DFT results

## LaCrCl2F4 in I4/mmm, spins alternating (101) planes
GGA-PBEsol results
net magnetic moment μ: 0.0 Bohr magnetons per atom

## Ag3Pt in Pm-3m
GGA-PBEsol results
lattice parameter along the a axis: 4.008 Å
mass density: 13.38 g/cm3
mean NN distance: 2.834 Å

## WTa6 in R-3
PET-OMAD-S (machine-learned potential) results
mean atomic volume: 17 Å^3/atom

## BiNiPd6 in P4/mmm, +1% [001] uniaxial strain
HSE results
D(E) averaged from about 0.2 eV below to about 0.2 eV above E_F: 0.409 states/eV per atom
spin polarization ratio near the Fermi energy: -32.13 %
highest spin moment of any atom: 1.541 μ_B

## Mo3Zr in Fm-3m
r²SCAN results
elastic constant C44: 43.63 GPa
isotropic Poisson ratio (VRH): 0.365
longitudinal sound velocity v_l (polycrystalline): 5.643 km s⁻¹
shear sound speed (polycrystalline): 2.599 km s⁻¹
Debye temperature Θ_D from the average sound velocity: 340.2 K

## PtZr2S6 in P-31m, -1% (0001) biaxial strain
r2SCAN+D3(BJ) results
calculated band gap: 1.4 eV

## Tl2TaTi3C2 in P3m1, P = 3 GPa
HSE results
calculated band gap: 0.0 eV

## alpha-boron in R-3m, -0.8% [11-20] uniaxial strain
MACE-MPA-0 (machine-learned potential) results
mean atomic volume: 7 Å^3/atom
expt.: unstrained B (R-3m): volume 7.32 Å³/atom (diffraction)

## HfGeO4 in Cmmm
SevenNet-0+D3(BJ) (machine-learned potential) results
Voigt–Reuss–Hill shear modulus: 107.6 GPa
VRH-averaged elastic modulus E: 276.7 GPa
isotropic Poisson ratio (VRH): 0.285
longitudinal sound velocity v_l (polycrystalline): 6.737 km s⁻¹
shear sound speed (polycrystalline): 3.691 km s⁻¹
Debye temperature Θ_D from the average sound velocity: 550.3 K

## ZnLiKO2 in C2/m, +1.2% [001] uniaxial strain
GGA-PBEsol results
energy relative to the unstrained structure: 0.350 meV/atom
axial stress under uniaxial loading (tensile positive): 1.245 GPa

## ScMnSb2 in P-3m1
HSE results
D(E) averaged from about 0.2 eV below to about 0.2 eV above E_F: 0.347 states/eV per atom
spin polarization ratio near the Fermi energy: 78.14 %
Voigt–Reuss–Hill shear modulus: 27.85 GPa
VRH-averaged elastic modulus E: 72.62 GPa
elastic constant C11: 84.24 GPa
elastic constant C12: 45.84 GPa

## Ga3InSb3As in R3m, -2% [11-20] uniaxial strain
r²SCAN results
energy relative to the unstrained structure: 3.332 meV/atom
axial stress under uniaxial loading (tensile positive): -1.835 GPa

## TaCu3S3Te in R3m
HSE results
ΔE_f: -0.7 eV per atom

## InB3P3As in Cm, -0.5% (001) biaxial strain
GFN1-xTB (tight binding) results
D(E) averaged from about 0.2 eV below to about 0.2 eV above E_F: 0.039 states/eV per atom

## CdCu2SiS4 in Ama2
HSE results
remark: doubtful: it includes the strain energy of another functional's geometry
ΔE_f: -0.5 eV per atom

## Fe2Ni7 in P-62m, +2.4% biaxial strain in the (10-10) plane, other dimensions held
r²SCAN results
mean NN distance: 2.417 Å
shortest center-to-vertex distance in the Fe coordination polyhedron: 2.382 Å
longest Fe bond length in the first coordination shell: 2.557 Å

## Cs3KI4 in Cmmm
CAM-B3LYP results
calculated minimum direct band gap: 7.558 eV

## Cu8Nb in I4/mmm, lattice fixed to that of NbRh8
r²SCAN results
mean NN distance: 2.681 Å
mean Cu-site bond distance (CN = 12): 2.712 Å

## simple cubic barium bismuthate
GGA-PBEsol results
remark: doubtful: the cells may differ in a second way, such as a distortion that only some of them made, so their differences needn't come from the stated change
D(E) averaged from about 0.4 eV below to about 0.4 eV above E_F: 0.150 states/eV per atom

## LiRbH2Br2Cl2 in C2, C2 configuration, 67% heteroatomic pairs
HSE results
mean atomic volume: 27 Å^3/atom

## La2RhPt3Sn4 in P-4m2
BEEF-vdW results
remark: doubtful: it includes the strain energy of another functional's geometry
ΔE_f: -0.8 eV per atom

## cadmium oxide in P63mc, P = 4 GPa
r2SCAN0 results
calculated minimum direct band gap: 1.881 eV
expt.: CdO (rock salt, Fm-3m) at ambient pressure: smallest direct gap 2.3 eV

## Al3Ag8CoTi4 in P4/mmm, P = 8 GPa
r²SCAN results
D(E) averaged from about 0.4 eV below to about 0.4 eV above E_F: 0.519 states/eV per atom
spin polarization ratio near the Fermi energy: 6.89 %
highest spin moment of any atom: 1.941 μ_B

## Cu4As6N12O in I-43m
MS1 results
net magnetic moment μ: 0.2 Bohr magnetons per atom

## Ga4PdCo2Ir in C2/m, C2/m ordering
HSEsol results
remark: doubtful: it includes the strain energy of another functional's geometry
configurational energy (R-3m ordering taken as zero): 2.004 meV/atom

## ZnBa2N2 in I4/mmm
r²SCAN results
remark: doubtful
ΔE_f: -0.6 eV per atom

## R-Nb2O5 in C2/m
r²SCAN results
CBM effective mass: 0.66 m_0
expt.: Nb2O5 (α): electron mass 4 m_e (oxygen-deficient, n-type, Seebeck effect)

## Ru4NiCu3Al8 in Amm2
BEEF-vdW results
D(E) averaged from about 0.4 eV below to about 0.4 eV above E_F: 0.345 states/eV per atom

## CdS in R3m
SOGGA results
elastic constant C33: 95.91 GPa
elastic constant C44: 14.67 GPa
isotropic Poisson ratio (VRH): 0.378
longitudinal sound velocity v_l (polycrystalline): 4.183 km s⁻¹
shear sound speed (polycrystalline): 1.855 km s⁻¹
Debye temperature Θ_D from the average sound velocity: 214.5 K
expt.: CdS (hexagonal, P63mc): Poisson's ratio 0.38 (polycrystal, 293 K), Debye temperature 215 K; CdS (hexagonal, class 6mm, P63mc): transverse speed of sound 1800 m/s (piezoelectrically stiffened shear mode v4D); CdS (wurtzite, P63mc): longitudinal speed of sound 4.24 km/s

## AuPt4CrP in P4/mmm
HSE results
mean atomic volume: 15 Å^3/atom

## RuFeCa3S8 in R3m
GGA-PBEsol results
ΔE_f: -0.9 eV per atom

## SRO in Imma
r²SCAN results
D(E) averaged from about 0.2 eV below to about 0.2 eV above E_F: 0.243 states/eV per atom
spin polarization ratio near the Fermi energy: -98.46 %
highest spin moment of any atom: 1.427 μ_B
expt.: SrRuO3 (Pnma): ordered moment 1.4 μB (for Ru, at a low temperature, by neutron diffraction, on a powder)